crystal  symmetry  system  functional  average volume per atom [Å³/atom]  lab value
C24H20Si  P-421c  -0.5% biaxial strain in the (110) plane  r²SCAN+D3(BJ)  9  unstrained C24H20Si (P-421c): volume 10.29 Å³/atom (293 K, diffraction)
CoPtPd2  Pmm2, orthorhombic  -  MACE-MPA-0 (machine-learned potential)  15  -